Calculated properties

Task: estimate the HSE06@PBE result for SnGe3Se2Te2 (Pm) (-1% biaxial strain in the (001) plane).
Answer: calculated band gap Eg 0.48 eV

Q: What does GW (G0W0 from LDA) give for rock-salt BaSe (Fm-3m) (at 1 GPa)?
A: The calculated band gap Eg is 2.77 eV.
In the lab, BaSe (Fm-3m) at ambient pressure shows a band gap of 3.6 eV.

Q: What does rev-vdW-DF2 give for tetragonal O3PbZr (P4mm) (+2% biaxial strain in the (001) plane)?
A: The calculated band gap Eg is 2.17 eV.

Task: estimate the PBEsol result for tetragonal CaO6SrTa2 (P4/mmm).
Answer: calculated band gap Eg 0.00 eV

Q: What does PBEsol give for a sheet of ZrTiSnSe6?
A: The calculated band gap Eg is 0.19 eV.

Q: What does PBE0@PBE give for monoclinic IrNa4O6Ru (C2) (at 2 GPa)?
A: The calculated band gap Eg is 1.62 eV.

Task: estimate the PBE result for fcc Ca (at 2 GPa).
Answer: calculated band gap Eg 0.00 eV
When Ca (Fm-3m) at ambient pressure is measured, the band gap is 0 eV (a metal, no gap).

Q: What does HSE06 give for tetragonal InSb (P4/mmm) (started as P4/mmm)?
A: The calculated band gap Eg is 0.00 eV.
Measurements on InSb (ZnS type, F-43m) find a band gap of 0.17 eV (298 K).

Q: What does PBE give for orthorhombic Li3O4Ta (Pmn21)?
A: The calculated band gap Eg is 5.25 eV.
In the lab, Li3O4Ta (alloy, Fm-3m) shows a band gap of 4.65 eV.

Q: What does PBE give for 2H-AlCuO2?
A: The calculated band gap Eg is 1.97 eV.

Q: What does PBE0@PBE give for WMoO6 (Pm) (+2.4% uniaxial strain along [010], other dimensions held)?
A: The calculated band gap Eg is 3.59 eV.

Q: What does HSE06 give for hexagonal NaS (P63/mmc)?
A: The calculated band gap Eg is 0.00 eV.

Q: What does PBEsol give for rhombohedral GeNi4Si3 (R3) (-3.6% biaxial strain in the (0001) plane)?
A: The calculated band gap Eg is 0.00 eV.

Q: What does HSE06@PBE give for monoclinic Ga2In6S3Se5 (Pm) (-2.4% biaxial strain in the (001) plane)?
A: The calculated band gap Eg is 1.73 eV.

Task: estimate the r2SCAN result for monoclinic FeGe2Pt (P21).
Answer: calculated band gap Eg 0.00 eV

Q: What does TPSS give for ScAuGe (P63mc) (at 10 GPa)?
A: The calculated band gap Eg is 0.00 eV.

Q: What does mBJ give for rhombohedral Ag6AsPS6 (R3) (+2.4% uniaxial strain along [0001], other dimensions held)?
A: The calculated band gap Eg is 1.84 eV.

Q: What does PBEsol give for orthorhombic As2Cu3I2Ta (Cmm2) (at 1.5 GPa)?
A: The calculated band gap Eg is 0.32 eV.

Q: What does PBE give for In2PBi (R3m)?
A: The calculated band gap Eg is 0.00 eV.

Q: What does r2SCAN give for cubic Cd2InPd (F-43m)?
A: The calculated band gap Eg is 0.00 eV.

Task: estimate the WC result for rhombohedral Cl6LiLuRb2 (R-3m) (on the lattice of Cs2LiLuCl6).
Answer: calculated band gap Eg 5.11 eV

Task: estimate the GW (G0W0 from PBEsol) result for monoclinic ZrO2 (P21/c) (at 7.5 GPa).
Answer: calculated band gap Eg 5.62 eV
Experimentally, ZrO2 (P21/c) at ambient pressure has a band gap of 5.5 eV.

Task: estimate the PBEsol result for A-type La2O3 (-2% biaxial strain in the (0001) plane).
Answer: calculated band gap Eg 3.74 eV
Measurements on unstrained La2O3 (P-3m1) find a band gap of 5.4 eV (single crystal, optical absorption edge).

Task: estimate the LDA result for a freestanding sheet of O2Ru.
Answer: calculated band gap Eg 0.00 eV

Task: estimate the PBE result for PbV2O6 (Pnma) (+1.2% shear strain between [001] and [010]).
Answer: calculated band gap Eg 1.95 eV
Experimentally, unstrained PbV2O6 (Pnma) has a band gap of 2.6 eV.

Task: estimate the HSE06@PBE result for monoclinic PbS2Sn (P21/c).
Answer: calculated band gap Eg 1.39 eV
When PbS2Sn (Pnma) is measured, the optical gap is 1.05 eV.

Q: What does r2SCAN give for monoclinic O6V2Zn (C2/m) (+2.4% biaxial strain in the (100) plane) (remark: doubtful: this method may have relaxed the cell to another structure than the given one)?
A: The calculated band gap Eg is 2.80 eV.
Experiment gives O6V2Zn (C2) an optical gap of 2.09 eV (from a Tauc plot for an indirect gap, at an unstated temperature, by diffuse reflectance, on a powder).

Q: What does WC give for rhombohedral BiLi2NbO6 (R-3)?
A: The calculated band gap Eg is 1.29 eV.

Task: estimate the PBEsol result for trigonal HgMg2S3 (P3m1).
Answer: calculated band gap Eg 0.71 eV

Q: What does PBEsol give for cubic Fe3NiO (Pm-3m) (on the lattice of Fe3NiN)?
A: The calculated band gap Eg is 0.00 eV.

Q: What does HSE06@PBE give for rhombohedral GeMgO3 (R32) (at 2 GPa)?
A: The calculated band gap Eg is 4.55 eV.
Measurements on GeMgO3 (Pbca) at ambient pressure find an optical gap of 5.68 eV (polycrystal, 295 K, diffuse reflectance).

Task: estimate the r2SCAN result for trigonal Bi2Se (P-3m1).
Answer: calculated band gap Eg 0.00 eV